Rb2CdGe4 in Imm2 / r²SCAN / ε_inf 6.47
AlB5P6O24 in P-4, no. 81 / r2SCAN+rVV10 / ΔEf -2.53 eV atom⁻¹
PbGeSe2 in R-3m, no. 166 / r2SCAN+rVV10 / calculated band gap Eg 0.24 eV
Ti2SrBaO6 in Fm-3m, no. 225 / HSE / calculated minimum direct energy gap 3.27 eV [lab value: Ti2SrBaO6 (alloy, Pm-3m): smallest direct gap 3.96 eV (film, optical transmittance)]
Cd2CuI5 in P2_1/m, no. 11 / HSE / calculated minimum direct energy gap 2.60 eV
PbGeTe2 in R3m / r2SCAN+rVV10 / wavenumber of the softest optical phonon 38 1/cm / highest optical phonon frequency for q → 0 including the nonanalytic term 154 1/cm
GaPdMg in Pnma, no. 62 / r²SCAN / room-temperature resistivity 13.7 μΩ-cm
ZnK2 in Pnma, no. 62 / r2SCAN+rVV10 / calculated band gap Eg 0.00 eV
cubic antiperovskite Ba3SbN / r2SCAN+rVV10 / ΔEf -1.07 eV atom⁻¹
Pd3CdPb2 in P6/mmm / r²SCAN / V/N 21.6 Å³/atom
InNi2Ti2Sb in P-4m2, no. 115 / r²SCAN / total magnetic moment per atom 0.00 Bohr magnetons per atom
Ni2CsTe3 in P-3m1, no. 164 / r2SCAN+rVV10 with independent particles and r2SCAN+rVV10's gap, at long wavelengths / IPA birefringence Δn(0) in the static limit 1.860 / static refractive index in the independent-particle approximation 4.19
NiY2Sb2 in P-4m2, no. 115 / r2SCAN+rVV10 / density 6.52 g cm⁻³ / cohesion energy 4.98 eV atom⁻¹ / density of states at the Fermi energy 0.161 per eV per atom
Mg5NaAs in P4/nmm, no. 129 / r2SCAN+rVV10 / total magnetic moment per atom 0.00 Bohr magnetons per atom
Sc2Y2Si2C in I4/mmm, no. 139 / r²SCAN / density 3.88 g cm⁻³ / energy relative to competing phases -92 meV per atom / cohesion energy 5.63 eV atom⁻¹ / density of states at the Fermi energy 0.06 per eV per atom
Ca2CN2F2 in P-3m1, no. 164 / HSE / low-frequency dielectric constant 7.5
TiHfO4 in P2/c, no. 13 / r2SCAN, of the electrons alone, at long wavelengths / RI 2.321 / optical anisotropy Δn 0.137 [lab value: TiHfO4 (orthorhombic, Pbcn): refractive index 2.2 (film, at 550 nm, annealed, XPS Hf:Ti 0.38:0.62)]
Au2CdIn2 in P63/mmc / r²SCAN / density 10.57 g cm⁻³ / energy relative to competing phases 27 meV per atom / cohesion energy 2.79 eV atom⁻¹ / density of states at the Fermi energy 0.37 per eV per atom
MgAgKTe2 in P3m1, no. 156 / HSE / calculated band gap Eg 1.74 eV
Rb2MgBr4 in I4/mmm / r2SCAN+rVV10 / density 3.66 g cm⁻³ / energy relative to competing phases 8 meV per atom / cohesion energy 3.23 eV atom⁻¹
VCs3Se4 in Pnma, no. 62 / r2SCAN+rVV10 / total magnetic moment per atom 0.00 Bohr magnetons per atom
Rh4TcSr2B4 in Fmmm, no. 69 / GGA-PBEsol / V/N 14.1 Å³/atom
SnLaLiSe4 in Ama2, no. 40 / r2SCAN+rVV10 / ΔEf -1.33 eV atom⁻¹
Ba4GeTe2 in Cmcm, no. 63 / r²SCAN / ΔEf -1.39 eV atom⁻¹